Calculated properties

DFT (PBE) run on AuCoSe2 [R3m, no. 160] finished: density of states within about 0.2 eV of the Fermi level = 0.851 states/eV per atom, mean Fermi velocity = 3.605 10⁵ m/s, elastic constant C11 = 83.09 GPa, elastic constant C12 = 110.7 GPa, elastic constant C13 = 63.68 GPa, elastic constant C33 = 124.5 GPa
DFT (PBE) run on MoFeGe [Pnma, no. 62] finished: net magnetic moment = 0.00 μB/atom
DFT (PBEsol) run on CuPt-ordered In2PAs [R3m] finished: bulk modulus = 60 GPa
DFT (r2SCAN) run on Fe2Pt3Co3 [P4mm, no. 99] finished: density of states within about 0.2 eV of the Fermi level = 0.598 states/eV per atom, spin polarisation near the Fermi level = -45.83 %, largest spin moment on one atom = 3.179 μB
WC run on Ge2Sc2S2Te3 [Cm, no. 8], under 1.5 GPa finished: volume = 24.6 Å³/atom
DFT (r2SCAN) run on SrCaGaTaO6 [I-4, no. 82], under biaxial strain of +3.6% in the (001) plane, other dimensions fixed finished: mean distance to the nearest neighbour = 2.116 Å, shortest distance from O to its first shell of neighbours = 1.970 Å, longest distance from O to its first shell of neighbours = 2.069 Å
PBE+U run on Eu2Sn3Ge4 [Cmce, no. 64] finished: volume = 25.9 Å³/atom
PBE+D3(BJ) run on CsPbF2I [Pmmm, no. 47] finished: hole mass (harmonic mean over directions) = 1.780 m_e
vdW-DF-cx run on RuFe [Pm-3m] finished: density of states within about 0.2 eV of the Fermi level = 1.345 states/eV per atom, mean Fermi velocity = 3.865 10⁵ m/s, spin polarisation near the Fermi level = -17.44 %, largest spin moment on one atom = 2.493 μB
PET-OMat-S (machine-learned potential) run on LaNdBi2 [R-3m, no. 166], under biaxial strain of +3% in the (0001) plane, other dimensions fixed finished: energy relative to the unstrained cell = 19.46 meV/atom, mean in-plane stress, positive in tension = 2.766 GPa
DFT (PBE) run on YAl4BN6 [P3m1], at 3 GPa (remark: doubtful) finished: mean electron effective mass = 1.81 m_e
PBE+D3(BJ) run on W3ReSe6Te2 [Pmm2] finished: density = 9.682 g/cm³, mean distance to the nearest neighbour = 2.554 Å, lattice constant a = 3.339 Å, lattice constant b = 13.05 Å, lattice constant c = 5.772 Å, mean distance from the Re site to its 6 nearest neighbours = 2.525 Å
EAM (force field) run on A15 Zr3Au [Pm-3n], -2% biaxial strain in the (110) plane finished: volume = 22.8 Å³/atom; vs lab value: unstrained Zr3Au (Pm-3n): volume 20.64 Å³/atom (diffraction)
PBE+D3(BJ) run on ZrVS4 [P-3m1, no. 164], (0001)-plane biaxial strain: +1% finished: volume = 19.3 Å³/atom
LAK run on Sc3InN4 [R-3m], -3% biaxial strain in the (0001) plane, other dimensions held finished: mean electron effective mass = 0.45 m_e
Tersoff (force field) run on GeSi5 [I-4m2, no. 119], under biaxial strain of -2.25% in the (001) plane, other dimensions fixed finished: energy relative to the unstrained cell = 14.39 meV/atom, mean in-plane stress, positive in tension = -5.254 GPa
RPBE run on Mo2CoNiP2 [P-62m, no. 189], under 1.5 GPa finished: density of states within about 0.4 eV of the Fermi level = 0.639 states/eV per atom
LAK run on Pt2GeSi [Pmc21, no. 26] (remark: doubtful: it includes the strain energy of another functional's geometry) finished: formation energy = -0.47 eV/atom
PET-MAD-S 1.6+D3(BJ) (machine-learned potential) run on Sb2SSeI2 [P21/m, no. 11] finished: bulk modulus = 20 GPa
DFT (PBEsol) run on rhombohedral elemental antimony, under biaxial strain of +2% in the (0001) plane, other dimensions fixed finished: mean distance to the nearest neighbour = 2.958 Å, shortest distance from Sb to its first shell of neighbours = 2.958 Å, longest distance from Sb to its first shell of neighbours = 3.350 Å
DFT (LDA) run on B1 silver monochloride, +0.75% uniaxial deformation along [110] finished: mean electron effective mass = 0.25 m_e; vs lab value: unstrained AgCl (Fm-3m): electron mass 0.302 m_e
PET-OMAD-S (machine-learned potential) run on ZrSe2 [Fm-3m] (remark: without LO-TO splitting) finished: highest zone-center phonon frequency = 155 cm-1
hybrid DFT (HSE06) run on manganese dichloride [R-3m, no. 166], constrained to the CoCl2 lattice finished: largest spin moment on one atom = 4.475 μB
DFT (r2SCAN) run on Fe3Pt4Ni5 [Pmmm] (remark: doubtful: it includes the strain energy of another functional's geometry) finished: formation energy = -0.24 eV/atom
GW (G0W0 from PBE) run on galena (lead sulphide) finished: calculated smallest direct gap = 0.592 eV; vs lab value: smallest direct gap 0.41 eV (rocksalt, 300 K, direct)
DFT (r2SCAN) run on CdTeMoO6, ultrathin sheet finished: mean electron effective mass = 1.09 m_e
WC run on TaMoS2Se2 [P3m1, no. 156] finished: density of states within about 0.4 eV of the Fermi level = 0.354 states/eV per atom
DFT (PBE) run on WMoS4, ultrathin sheet, +1.5% in-plane uniaxial strain perpendicular to the shortest lattice vector, other dimensions fixed finished: work function = 5.79 eV
PET-OMAD-S (machine-learned potential) run on Pt2S3Se [P3m1, no. 156] (remark: doubtful: it includes the strain energy of another functional's geometry) finished: formation energy = -0.40 eV/atom
MACE-MPA-0 (machine-learned potential) run on PtS-type platinous oxide (remark: doubtful: it relaxed to a cell whose proportions differ from the given one's by over 8%) finished: volume = 12.8 Å³/atom; vs lab value: volume 12.34 Å³/atom (diffraction)
DFT (PBEsol) run on InAgBr2 [R3m, no. 160], under 1 GPa finished: change in volume = -6.385 %
DFT (PBEsol) run on In3AlP4 [Pmm2, no. 25] finished: calculated band gap = 1.08 eV; vs lab value: In3AlP4 (alloy, P63mc): band gap 2.05 eV (nanostructure, 300 K, cathodoluminescence)